Simulation summary

compound	symmetry	case	functional	result	experiment
ReTeSe	-	sheet	DFT-PBE	work function φ 4.04 eV	-
WSSe	-	sheet	DFT-PBEsol	hole effective mass (harmonic mean over directions) 0.426 m_0	-
cubic KTaO3	-	-	DFT-PBEsol	ρ_calc 7.025 g/cc; average nearest-neighbor distance 2.158 Å; unit-cell parameter a 3.987 Å; average distance from the K site to its 6 nearest neighbors 2.819 Å	density 7.012 g/cm³ (cubic perovskite), a = 3.989 Å (cubic perovskite)
iridium platinum palladium silicide (IrPt2PdSi4)	No. 6	-	PET-OMAD-S (machine-learned potential)	minimum optical phonon frequency ω_min at the Γ point (imaginary modes negative) 56.61 cm^-1	-